{"compound": "BSi2As", "space_group": "I-42d, tetragonal", "method": "r2SCAN+SOC", "volume [Å³/atom]": 16.2}
{"compound": "Ga3Sb3Te4Se2", "space_group": "P-1", "method": "GGA-PBEsol", "volume [Å³/atom]": 26.8}
{"compound": "Ca2Ga4Se5S3", "space_group": "P1, triclinic", "method": "r²SCAN", "density [g/cm³]": 4.154, "mean distance to the nearest neighbour [Å]": 2.441, "lattice constant a [Å]": 6.060, "lattice constant b [Å]": 6.086, "lattice constant c [Å]": 10.52, "mean distance from S to its 2 nearest neighbours [Å]": 2.302}
{"compound": "Ta2ZrMoC4", "space_group": "Pmmm, orthorhombic", "method": "GGA-PBEsol", "volume [Å³/atom]": 11.1}
{"compound": "RbTaF3", "space_group": "Pm-3m, cubic", "system": "under biaxial strain of -2.25% in the (001) plane", "method": "GGA-PBEsol", "density of states within about 0.2 eV of the Fermi level [states/eV per atom]": 0.994, "mean in-plane stress, positive in tension [GPa]": -3.321}
{"compound": "LaAuGa6", "space_group": "P4/mmm, tetragonal", "system": "under biaxial strain of +1% in the (100) plane", "method": "r²SCAN", "volume [Å³/atom]": 19.8}
{"compound": "lead hafnate (PbHfO3)", "space_group": "R3m, rhombohedral", "system": "under biaxial strain of -0.75% in the (0001) plane", "method": "r²SCAN", "calculated smallest direct gap [eV]": 3.492, "measured": "unstrained PbHfO3 (perovskite, Pbam): band gap 3.4 eV (optical measurement)"}
{"compound": "CeCuGe", "space_group": "P63/mmc, hexagonal", "method": "r²SCAN", "density of states within about 0.2 eV of the Fermi level [states/eV per atom]": 0.632, "spin polarisation near the Fermi level [%]": 83.01, "largest spin moment on one atom [μB]": 0.968, "measured": "ordered moment 1.11 μB (for Ce, 1.5 K, neutron powder diffraction)"}
{"compound": "HfRhCo4", "space_group": "F-43m", "system": "on the lattice of NbRhCo4", "method": "MACE-MPA-0 (machine-learned potential)", "lowest optical phonon at the zone centre (negative if imaginary) [cm⁻¹]": 108.2}
{"compound": "Pt3Pd6Tl2Cd", "space_group": "C2/m, monoclinic", "method": "optB88-vdW", "calculated band gap [eV]": 0.00}
{"compound": "Sc3NiCu2", "space_group": "Cmmm, orthorhombic", "system": "under biaxial strain of -1.5% in the (001) plane", "method": "vdW-DF3-opt2", "density of states within about 0.2 eV of the Fermi level [states/eV per atom]": 0.696}
{"compound": "Hf2In2N", "space_group": "R-3m, rhombohedral", "method": "TM", "volume [Å³/atom]": 18.3}